r2SCAN gives CdHgZn2Te4 (P-42m) (remark: doubtful) a mean lattice thermal conductivity at 300 K of 2.257 W/(m K), a lattice thermal conductivity across the c axis at 300 K of 2.378 W/(m K), a lattice thermal conductivity along the c axis at 300 K of 2.015 W/(m K) and a mean lattice thermal conductivity at 300 K with a single isotope of each element of 2.285 W/(m K). r2SCAN+D3(BJ) gives HfSeS (P-3m1) (4 + 4 superlattice) a mean lattice thermal conductivity at 300 K of 8.682 W/(m K), a lattice thermal conductivity across the c axis at 300 K of 12.41 W/(m K), a lattice thermal conductivity along the c axis at 300 K of 1.225 W/(m K) and a mean lattice thermal conductivity at 300 K with a single isotope of each element of 8.784 W/(m K). PET-OMat-S (machine-learned potential) predicts that β-Si3N4 ((0001)-plane biaxial strain: +1.5%) has a mean lattice thermal conductivity at 300 K of 157.1 W/(m K), a lattice thermal conductivity across the c axis at 300 K of 112.7 W/(m K), a lattice thermal conductivity along the c axis at 300 K of 245.9 W/(m K) and a mean lattice thermal conductivity at 300 K with a single isotope of each element of 164.0 W/(m K). Experimentally, unstrained Si3N4 (P63/m) has a thermal conductivity of 69 W/(m K) (in the basal plane, 300 K). Experimentally, unstrained Si3N4 (β, P63/m) has a thermal conductivity of 0.3 W/(cm K) (ceramic, 298 K, hot-pressed) and a thermal conductivity of 180 W/(m K) (along c, individual grain in sintered ceramic, thermoreflectance microscopy). PET-OMAD-S (machine-learned potential) gives 4H-ZnS (P63mc) a mean lattice thermal conductivity at 300 K of 36.80 W/(m K), a lattice thermal conductivity across the c axis at 300 K of 37.95 W/(m K), a lattice thermal conductivity along the c axis at 300 K of 34.48 W/(m K) and a mean lattice thermal conductivity at 300 K with a single isotope of each element of 41.52 W/(m K). As measured, ZnS (F-43m) has a thermal conductivity of 27 W/(m K) (300 K). As measured, ZnS (cubic, F-43m) has a thermal conductivity of 27 W/(m K) (single crystal, undoped). As measured, ZnS (wurtzite, P63mc) has a thermal conductivity of 27 W/(m K) (in the basal plane). PET-OMat-S (machine-learned potential) predicts that Zn3S2Se (R3m) has a mean lattice thermal conductivity at 300 K of 11.68 W/(m K), a lattice thermal conductivity across the c axis at 300 K of 12.78 W/(m K), a lattice thermal conductivity along the c axis at 300 K of 9.494 W/(m K) and a mean lattice thermal conductivity at 300 K with a single isotope of each element of 12.11 W/(m K). r2SCAN predicts that diamond-cubic Ge (Fd-3m) has a mean lattice thermal conductivity at 300 K of 61.31 W/(m K) and a mean lattice thermal conductivity at 300 K with a single isotope of each element of 69.53 W/(m K). In the lab, it shows a thermal conductivity of 0.586 W/(cm K) (cubic, 300 K). PBEsol predicts that ZnLu2O4 (Fd-3m) (remark: doubtful) has a mean lattice thermal conductivity at 300 K of 8.285 W/(m K) and a mean lattice thermal conductivity at 300 K with a single isotope of each element of 8.312 W/(m K). PBEsol gives Tl2PBi (I-42d) (remark: doubtful; metallic, and in good metals electrons carry most of the heat; the lattice part leaves out scattering by electrons, so may be too high) a mean lattice thermal conductivity at 300 K of 0.738 W/(m K), a lattice thermal conductivity across the c axis at 300 K of 0.822 W/(m K) and a mean lattice thermal conductivity at 300 K with a single isotope of each element of 0.739 W/(m K). PET-OMAD-S (machine-learned potential) gives AgAlSe2 (P-4m2) ((001)-plane biaxial strain: -1.5%) a mean lattice thermal conductivity at 300 K of 1.505 W/(m K), a lattice thermal conductivity across the c axis at 300 K of 1.737 W/(m K), a lattice thermal conductivity along the c axis at 300 K of 1.040 W/(m K) and a mean lattice thermal conductivity at 300 K with a single isotope of each element of 1.512 W/(m K). r2SCAN predicts that Si (P21/m) (remark: doubtful: two programs disagree under PBEsol) has a mean lattice thermal conductivity at 300 K of 60.43 W/(m K) and a mean lattice thermal conductivity at 300 K with a single isotope of each element of 62.84 W/(m K). In the lab, Si (diamond cubic, Fd-3m) shows a thermal conductivity of 150 W/(m K) (300 K). PET-MAD-S 1.6 (machine-learned potential) predicts that TiSiO4 (Cmmm) (strained +4.5% in shear between [010] and [001]) has a mean lattice thermal conductivity at 300 K of 21.20 W/(m K) and a mean lattice thermal conductivity at 300 K with a single isotope of each element of 21.36 W/(m K). PET-MAD-S 1.6+D3(BJ) (machine-learned potential) gives SiSSe (Cmmm) (external pressure of 2 GPa) a mean lattice thermal conductivity at 300 K of 10.69 W/(m K) and a mean lattice thermal conductivity at 300 K with a single isotope of each element of 11.31 W/(m K). r2SCAN predicts that Pb3CdSTe3 (Amm2) (remark: doubtful) has a mean lattice thermal conductivity at 300 K of 0.841 W/(m K) and a mean lattice thermal conductivity at 300 K with a single isotope of each element of 0.845 W/(m K). PET-OMAD-S (machine-learned potential) gives GaO (Immm) (at 2 GPa) a mean lattice thermal conductivity at 300 K of 13.38 W/(m K) and a mean lattice thermal conductivity at 300 K with a single isotope of each element of 13.47 W/(m K). PET-MAD-S 1.6 (machine-learned potential) predicts that Al3AsSb2 (P3m1) ((0001)-plane biaxial strain: -1.6%) has a mean lattice thermal conductivity at 300 K of 31.20 W/(m K), a lattice thermal conductivity across the c axis at 300 K of 33.07 W/(m K), a lattice thermal conductivity along the c axis at 300 K of 27.45 W/(m K) and a mean lattice thermal conductivity at 300 K with a single isotope of each element of 31.69 W/(m K). PET-OMAD-S (machine-learned potential) gives MgZnO2 (Cmmm) (+1.5% biaxial strain in the (001) plane) a mean lattice thermal conductivity at 300 K of 26.00 W/(m K) and a mean lattice thermal conductivity at 300 K with a single isotope of each element of 27.46 W/(m K).